LDA predicts that Zn4SSeTe2 (Amm2) (remark: without LO-TO splitting) has a highest-frequency Γ mode without LO–TO splitting of 282 cm^-1.
r2SCAN+D3(BJ) predicts that Bi4As2Se3 (P-3m1) (-1% uniaxial strain along [1-100]) has an energy difference ΔE with respect to the unstrained lattice of 0.716 meV/atom and a stress along the uniaxial loading direction (positive for tension) of -0.801 GPa.
PET-OMAD-S (machine-learned potential) gives AgSO4 (P-1) (+1.5% biaxial strain in the (010) plane) (remark: without LO-TO splitting) a highest-frequency Γ mode without LO–TO splitting of 1071 cm^-1. Experimentally, unstrained AgSO4 (beta, monoclinic CuSO4-related, P21/c) has a highest zone-centre phonon of 1184 cm⁻¹ (powder, Raman spectroscopy).
r2SCAN gives SrMgIn3 (I-4m2) an average volume per atom of 27.9 Å^3/atom.
HSE12 gives B11 TiAu (P4/nmm) an average volume per atom of 16.6 Å^3/atom. Experiment gives TiAu (Pm-3m) a volume of 17.23 Å³/atom (diffraction).
r2SCAN predicts that scandium(III) sulfide (R-3c) has an E_f of -2.17 eV per atom. As measured, Sc2S3 (Fddd) has a formation enthalpy of -1171.5 kJ/mol (298 K).
LDA+SOC predicts that SrZrPd2 (P4/mmm) has a mean density of states in a window of roughly ±0.2 eV centred on EF of 0.634 states/eV per atom and a Fermi-surface average of vF of 4.068 10⁵ m/s.
rev-vdW-DF2 predicts that HfRuIrAl (F-43m) (remark: without LO-TO splitting) has a highest-frequency Γ mode without LO–TO splitting of 281 cm^-1.
LDA predicts that MnCo2Sn3 (Cmmm) (+2% biaxial strain in the (100) plane, other dimensions held) has a magnetic moment per atom of 0.55 μB/atom.
r2SCAN+D3(BJ) predicts that IGZO (R3m) has a calculated smallest direct gap of 1.720 eV. In the lab, InGaZnO4 (R-3m) shows a band gap of 3.5 eV (single crystal).
r2SCAN gives ordered Zn0.25Hg0.75S (Amm2) (remark: without LO-TO splitting) a highest-frequency Γ mode without LO–TO splitting of 311 cm^-1.
r2SCAN gives YZr2N3 (I4/mmm) (-1% biaxial strain in the (001) plane) a frequency of the lowest Γ-point optical mode (negative values denote imaginary frequencies) of 177.4 cm^-1.
r2SCAN+rVV10 predicts that SiGeO4 (C2/c) has an average volume per atom of 12.2 Å^3/atom.
PET-OMat-S (machine-learned potential) gives ordered Sc0.4Al0.6N (Imm2) (remark: without LO-TO splitting) a highest-frequency Γ mode without LO–TO splitting of 740 cm^-1.
LAK gives Au3SbSe4 (I-42m) (remark: doubtful: it includes the strain energy of another functional's geometry) an E_f of 0.00 eV per atom.
SevenNet-0 (machine-learned potential) predicts that ZrAuGa (C2/m) has a shear modulus (VRH average) of 20.38 GPa, an isotropic Young's modulus in the Voigt–Reuss–Hill (VRH) scheme of 58.06 GPa, a ν_VRH of 0.425, a longitudinal sound velocity vl (polycrystalline) of 3.822 km/s, a transverse acoustic velocity vT in polycrystalline form of 1.383 km/s and a Debye temperature from elastic constants of 176.5 K.
SOGGA11 predicts that ScTiCu4Al2 (P4/mmm) has an average volume per atom of 15.1 Å^3/atom.
HSE06 predicts that Cu2Si (P4/nmm) (on the lattice of Ni2Si) has a calculated VBM–CBM gap of 0.00 eV.
r2SCAN predicts that ordered Sc0.6Ga0.4N (C2/m) has an average volume per atom of 10.6 Å^3/atom.
MACE-MPA-0 (machine-learned potential) predicts that Al3InPAsSb2 (Cm) has an average volume per atom of 26.9 Å^3/atom.
LDA predicts that In2AlGa3P6 (P1) (remark: doubtful: it includes the strain energy of another functional's geometry) has an E_mix (ref. InAl2P3 and InGa2P3, both Cc) of 1.540 meV/atom.
HSE06 predicts that TiNiGe (P-62m) (on the lattice of TiPdGe) has a mean density of states in a window of roughly ±0.2 eV centred on EF of 0.289 states/eV per atom.
LDA predicts that potassium niobate (Amm2) (+0.8% biaxial strain in the (010) plane) has a direction-averaged optical dielectric constant of 5.359 and a directionally averaged long-wavelength refractive index of 2.315. Experiment gives unstrained KNbO3 (Amm2) an electronic permittivity of 4.69 and a refractive index of 2.2 (single crystal, at 633 nm).
SevenNet-l3i5 (machine-learned potential) predicts that Pb2CdSn3S6 (C2/m) has a shear modulus (VRH average) of 15.76 GPa, an isotropic Young's modulus in the Voigt–Reuss–Hill (VRH) scheme of 40.25 GPa, a ν_VRH of 0.277, a longitudinal sound velocity vl (polycrystalline) of 2.955 km/s, a transverse acoustic velocity vT in polycrystalline form of 1.642 km/s and a Debye temperature from elastic constants of 185.1 K.
r2SCAN gives ScNbW4 (F-43m) (on the lattice of ScZrW4) a mean nearest-neighbour (NN) spacing of 2.845 Å and an average nearest-neighbor distance at the 16-coordinate Nb site of 3.192 Å.
r2SCAN predicts that Ge2Bi2O5 (P-3m1) (remark: doubtful: it includes the strain energy of another functional's geometry) has an E_f of -0.73 eV per atom.
r2SCAN gives Ga3AlN2Sb2 (Cmm2) (on the lattice of Ga3AlN2As2) a calculated VBM–CBM gap of 0.00 eV.
HSE06 predicts that ordered Mg0.5Zn0.5S (I-42d) has a calculated smallest direct gap of 3.935 eV.
PBEsol gives Ni2AuPb (P4/mmm) a mean density of states in a window of roughly ±0.2 eV centred on EF of 0.520 states/eV per atom, a Fermi-surface average of vF of 4.158 10⁵ m/s, a shear modulus (VRH average) of 40.54 GPa, an isotropic Young's modulus in the Voigt–Reuss–Hill (VRH) scheme of 111.7 GPa, an elastic constant C11 of 230.4 GPa and an elastic constant C12 of 88.24 GPa.
HISS predicts that RbK2InCl4 (P2/m) has a calculated VBM–CBM gap of 4.59 eV.
PBEsol predicts that Pb2Hg4Se3S3 (P1) (remark: without LO-TO splitting) has a highest-frequency Γ mode without LO–TO splitting of 270 cm^-1.
r2SCAN predicts that YScPt4Zn6 (Immm) has an E_f of -0.76 eV per atom.